DFT results

Ba2Ta2O7 (Fd-3m, cubic) was studied in revPBE, where its calculated band gap equals 0.90 eV. SrNbO2Se (P4/mmm, tetragonal) (at a pressure of 5 GPa) was studied in revTPSS, where its calculated band gap equals 0.00 eV. In experiments on CdTe (P63mc), the band gap is 1.47 eV (film, UV-Vis absorption). Within PBE+D3(BJ), wurtzite cadmium telluride is found to have a calculated band gap of 0.75 eV. NbWTa2Se8 (P3m1) (at 6 GPa) was studied in PW91, where its calculated band gap equals 0.00 eV.